Simulation summary

Sn2GeSiO8 (Cmm2, no. 35) by DFT (PBEsol) → calculated bandgap energy 1.4 eV
YGe2SbTe5 (P3m1, no. 156) by HSE06@PBE → calculated bandgap energy 0.8 eV
chalcopyrite cadmium silicon arsenide, +1.5% biaxial strain in the (001) plane by WC → calculated bandgap energy 0.4 eV; vs experiment: unstrained CdSiAs2 (I-42d): band gap 1.6 eV
NbP (niobium phosphide) (I41md, no. 109), +0.8% uniaxial strain along [110] by vdW-DF2 → calculated bandgap energy 0.0 eV; vs experiment: unstrained NbP (non-centrosymmetric tetragonal, I41md): band gap 0 eV (metallic, no gap)
KNaTa2O6 (P4/mmm), -2.4% biaxial strain in the (110) plane by PBE0@PBE → calculated bandgap energy 4.6 eV
Sb4NI (P3m1, no. 156) by DFT (PBE) → calculated bandgap energy 0.0 eV
chalcopyrite silver gallium telluride by r2SCAN meta-GGA → calculated bandgap energy 0.7 eV; vs experiment: band gap 1.32 eV
ordered Si0.5Ge0.5O2 (P1, no. 1) by SCAN → calculated bandgap energy 5.1 eV
BiSbSeTe2, sheet by WC → calculated bandgap energy 0.7 eV
InPO4 (indium phosphate) (P3121, no. 152) by DFT (PBEsol) → calculated bandgap energy 3.1 eV; vs experiment: InPO4 (orthorhombic, Cmcm): band gap 4.5 eV
FeMn (P4/mmm, no. 123) by DFT (PBEsol) (remark: doubtful) → calculated bandgap energy 0.0 eV
WMoSe2Te2 (P3m1, no. 156), -0.5% biaxial strain in the (0001) plane by HSE06 hybrid DFT → calculated bandgap energy 1.0 eV
Sn2HfTe4Se2, freestanding sheet by r2SCAN meta-GGA → calculated bandgap energy 0.0 eV
ordered MoS1.5Se0.5 (P-6m2, no. 187) by HSE06@PBE → calculated bandgap energy 1.2 eV; vs experiment: MoS1.5Se0.5 (alloy, P63/mmc): optical gap 1.79 eV (1 layer, photoluminescence)
MgScGaO4 (R3m, no. 160), +3% biaxial strain in the (0001) plane, other dimensions held by r2SCAN meta-GGA → calculated bandgap energy 3.5 eV
AuAg (P63/mmc, no. 194) by rSCAN → calculated bandgap energy 0.0 eV